First-principles data

hexagonal TiNb3S6 (#193), (0001) slab / DFT-r2SCAN / r²SCAN ΔE_ads(H) -0.45 eV
monoclinic LiInHfZrS6 (#15) / r²SCAN+rVV10 / elastic shear modulus 25 GPa / Young's modulus of elasticity 64 GPa
tetragonal Ta2CoAu (#129) / DFT-r2SCAN / volume 16.1 Å^3/atom
TiV19O20 (I4) / r²SCAN+U / heat of formation -2.13 eV per atom
cubic Mn(NO3)2 (#205) / r²SCAN+rVV10 / volume 12.1 Å^3/atom [lab value: volume 11.85 Å³/atom (diffraction)]
RbAg2Te2 (I4/mmm) / DFT-r2SCAN / volume 31.1 Å^3/atom
hexagonal RbHf12B27 (#191) / DFT-r2SCAN / theoretical density 9.87 g/cc / energy above the convex hull of competing phases 56 meV per atom / cohesion energy 7.01 eV per atom / DOS(EF) 0.12 per eV per atom
hexagonal Ti2Si (#194) / DFT-r2SCAN / calculated energy gap 0.00 eV
tetragonal CuMgZnAlS4 (#82) / DFT-r2SCAN / bulk modulus K 77 GPa
monoclinic MgZn2Be3Te6 (#5) / r²SCAN+rVV10 / theoretical density 5.07 g/cc / energy above the convex hull of competing phases 22 meV per atom / cohesion energy 3.21 eV per atom
monoclinic Lu3Ta12NbO36 (#6) / DFT-r2SCAN / volume 12.2 Å^3/atom
TiMoN2 (Pmm2), (012) surface / DFT-r2SCAN / surface energy γ 2.90 J/m2
monoclinic Cu6Sn5 (#15), (021) slab / RPBE / surface energy γ 0.63 J/m2
hexagonal CuV3N2 (#187) / DFT-r2SCAN / theoretical density 6.69 g/cc / cohesion energy 5.36 eV per atom / DOS(EF) 0.171 per eV per atom
Mg2GeO4 (P4122) / r²SCANh / heat of formation -2.56 eV per atom
cubic TiSi31C32 (#215) / r²SCAN+rVV10 / bulk modulus K 227 GPa